Calculated properties

trigonal HfSn₂PtS₈ (P3m1), (0001) plane strained biaxially by +1.2% | evGW0@PBEsol | calculated band gap 1.4 eV
monoclinic C₁₀H₆B₂F₄N₄ (C2/m), pressure: 2 GPa | rMS-RPBEl | calculated band gap 3.8 eV
orthorhombic Al₄PAs₃ (Amm2) | GW (G₀W₀@PBE) | calculated band gap 1.9 eV
Cr2Pd3Pt5 (Pm), spins alternating (001) planes | DFT-HSE06 | calculated band gap 0.0 eV
naphthalene (C₁₀H₈) | rVV10 | calculated band gap 2.9 eV; vs measured: optical gap = 3.9 eV (lowest singlet exciton)
tetragonal Ta₇Si (I4/mmm) | SOGGA11 | calculated band gap 0.0 eV
cubic potassium astatide (KAt) (F4̄3m) | DFT-HSE06 | calculated band gap 4.2 eV
Pb2GeO4 (Pnma) | DFT (LDA) | calculated band gap 2.8 eV
tetragonal Au₄S₃ (I4₁/amd) | DFT-HSE06 | calculated band gap 0.0 eV
Nb15V (Cmmm), +4.5% shear strain between [001] and [100] | WC | calculated band gap 0.0 eV
trigonal Sn₅ZnSe₃Te₃ (P3m1), same cell size and shape as Cd₅ZnSe₃Te₃ | DFT-HSE06 | calculated band gap 0.0 eV
monoclinic Fe₂Pt₃Pd₂ (C2/m), magnetic ordering: UUD | AM05 | calculated band gap 0.0 eV
tetragonal La₂Cr₂CSi₂ (I4/mmm), pressure: 2 GPa | DFT-PBEsol | calculated band gap 0.0 eV
L12 Ni3Sn (Pm-3m), -0.5% biaxial strain in the (001) plane | DFT-HSE06 | calculated band gap 0.0 eV; vs measured: unstrained Ni3Sn (P63/mmc): band gap = 0 eV (a metal, no gap)
Ni2CuIn4 (R-3m) | DFT-HSE06 | calculated band gap 0.0 eV
beta-indium monoselenide (P6₃/mmc), under +1.2% shear between [11̄00] and [112̄0] | B3PW91 | calculated band gap 1.6 eV; vs measured: unstrained InSe (P63/mmc): band gap = 1.34 eV (single crystal, 17 K, optical absorption edge)
tetragonal Zn₂STe (I4̄2d) | DFT-HSE06 | calculated band gap 2.4 eV; vs measured: ZnS0.5Te0.5 (alloy): band gap = 2.36 eV
tetragonal Mn₃Pt (P4̄m2), (100) plane strained biaxially by +4.5% | DFT (LDA) | calculated band gap 0.0 eV; vs measured: unstrained Mn3Pt (cubic L1_2, Pm-3m): band gap = 0 eV (metallic, no gap)
trigonal Ge₄Si₅C₃ (P3m1), (0001) plane strained biaxially by +0.8% | DFT-PBEsol | calculated band gap 0.0 eV
orthorhombic CdSnO₂ (Pmm2), pressure: 4 GPa | HSE06+D3(BJ) | calculated band gap 0.9 eV
cubic Ca₂ScAuS₆ (Fm3̄m), same cell size and shape as Ba₂ScAuS₆ | DFT-HSE06 | calculated band gap 0.0 eV
orthorhombic Ti₃Sn | optB86b-vdW | calculated band gap 0.0 eV
orthorhombic V₄CrMo (Cmmm) | HISS | calculated band gap 0.0 eV
orthorhombic BaPd₂Cd (Pmmn) | r2SCAN+SOC | calculated band gap 0.0 eV
tetragonal hafnium germanate (HfGeO₄) (I4̄m2), same cell size and shape as TiGeO₄ | DFT-HSE06 | calculated band gap 5.8 eV
trigonal HfPt₂S₂Se₄ (P3̄m1), same cell size and shape as TiPt₂S₂Se₄ | rev-vdW-DF2 | calculated band gap 0.0 eV
monoclinic SrMnCl₄ (P2/m), ↑↑ spin arrangement | DD-r2SCANH | calculated band gap 6.7 eV
cubic Li₉NTe₃ (Pm3̄m) | DFT-r2SCAN | calculated band gap 2.4 eV
TiIr2Ge (Fm-3m) | optB88-vdW+SOC | calculated band gap 0.0 eV
Na2NiCrF7 (Imma), -1.5% biaxial strain in the (001) plane | PBE0 | calculated band gap 6.1 eV
HfZr6In (Cmmm), Cmmm order | DFT-HSE06 | calculated band gap 0.0 eV
rock-salt barium oxide (Fm3̄m), under +3% shear between [001] and [110] | sX-LDA | calculated band gap 2.8 eV; vs measured: unstrained BaO (Fm-3m): band gap = 4.2 eV (single crystal)